Calculated properties

r2SCAN predicts that Ba$_{5}$AuGa$_{5}$ (P$\bar{6}$m2) has a net magnetic moment of 0.00 μB/atom.

PBE gives Ta$_{2}$OsB$_{2}$ (Cmmm) a formation energy of -0.64 eV/atom.

PBE gives Mo$_{5}$Si$_{2}$N$_{8}$ (R3m) a density of 6.60 g/cm³, an energy above competing phases of 21 meV/atom, a cohesive energy of 6.10 eV/atom and a states at Fermi level of 0.35 per eV per atom.

HSE06 gives SrCrSb (P4/nmm) a volume of 27.9 Å³/atom.

r2SCAN predicts that NaLi4F5 (I4/m) has a volume of 8.9 Å³/atom.

PBE predicts that KLi$_{2}$FeO$_{4}$ (I$\bar{4}$2m) has a density of 2.79 g/cm³ and a cohesive energy of 4.25 eV/atom.

r2SCAN predicts that NaOH (P6$_{3}$/mcm) has a bulk modulus of 43 GPa.

PBE gives ReOs$_{3}$ (P6$_{3}$/mmc) a density of 21.81 g/cm³, an energy above competing phases of -41 meV/atom, a cohesive energy of 8.35 eV/atom and a states at Fermi level of 0.61 per eV per atom.

Measurements on MnCN2 (R-3m) find a band gap of 3.4 eV (powder, 295 K, N K-edge X-ray emission and absorption). r2SCAN gives MnCN2 (F222) a calculated band gap of 2.71 eV.

As measured, NbN (Fm-3m) has a volume of 10.47 Å³/atom (diffraction). r2SCAN predicts that NbN (R-3m) has a volume of 10.8 Å³/atom.

r²SCAN+rVV10 gives Ga4B9N9S4 (R-3m) a density of 3.00 g/cm³, an energy above competing phases of 18 meV/atom and a cohesive energy of 5.98 eV/atom.

HSE06 gives Tl3TaO4 (Imm2) a formation energy of -1.63 eV/atom.

r²SCAN+rVV10 gives LaSe$_{2}$ (P2$_{1}$/c) a density of 6.33 g/cm³, an energy above competing phases of -11 meV/atom and a cohesive energy of 5.25 eV/atom.

spin-polarised G0W0 from r²SCAN predicts that Rb$_{3}$FeF$_{6}$ (Fm$\bar{3}$m) has a margin from the conduction edge up to the lowest empty d level by G0W0 from r2SCAN of 0.00 eV.

r2SCAN gives V$_{2}$CrBC$_{2}$ (Cmcm) a formation energy of -0.55 eV/atom.

r2SCAN predicts that La8Bi3I8 (P-3m1) has a volume of 42.5 Å³/atom.

r2SCAN gives Ti$_{4}$Re$_{3}$Cu (P4/mmm) a volume of 14.9 Å³/atom.

r2SCAN gives OsPtAs$_{4}$ (P2$_{1}$/c) (spin-unpolarized) a density of 10.36 g/cm³, a cohesive energy of 4.55 eV/atom and a states at Fermi level of 0.19 per eV per atom.

r²SCAN+rVV10 predicts that RaBa2Cl6 (Immm) has a formation energy of -2.99 eV/atom.

HSE06 gives K$_{2}$Na$_{4}$(O$_{2}$)$_{3}$ (P$\bar{6}$m2) a calculated least direct gap of 3.55 eV, a density of 2.53 g/cm³ and an energy above competing phases of 19 meV/atom.

As measured, OsSi (P213) has a band gap of 0.34 eV (cubic). HSE06 predicts that FeSi-type OsSi (P2$_{1}$3) has a calculated band gap of 1.14 eV.

r2SCAN predicts that Sr2FeRuO6 (P4/mbm) has a volume of 11.9 Å³/atom.

r2SCAN gives Tl$_{2}$SrO$_{4}$ (Pnma) a calculated least direct gap of 0.48 eV.

HSEsol predicts that BaAu2SnS4 (C2221) has a volume of 25.1 Å³/atom.

r2SCAN gives Cu$_{2}$ZnWO$_{5}$ (P4/n) a bulk modulus of 111 GPa.

r2SCAN gives EuIrZn$_{2}$Sb (I4mm) a net magnetic moment of 0.00 μB/atom.

r2SCAN predicts that KAsSe$_{2}$ (Cc) has a formation energy of -0.70 eV/atom.

In the lab, YCuOSe (P4/nmm) shows an optical gap of 2.58 eV (polycrystal, bulk). PBE0 with 20% exact exchange gives YCuOSe (P4mm) (share: 20) a band gap by PBE0 with 20% exact exchange of 2.07 eV.

r²SCAN+rVV10 predicts that AlNbO4 (Pnnm) has a net magnetic moment of 0.00 μB/atom.

As measured, LaMg2 (Fd-3m) has a volume of 28.27 Å³/atom (diffraction). r2SCAN predicts that LaMg$_{2}$ (P6/mmm) has a volume of 28.4 Å³/atom.

r2SCAN predicts that KScTe4 (P4/nbm) has a density of 5.06 g/cm³, an energy above competing phases of 34 meV/atom and a cohesive energy of 3.28 eV/atom.

PBE gives LuScBr3Cl3 (R3) a volume of 35.3 Å³/atom.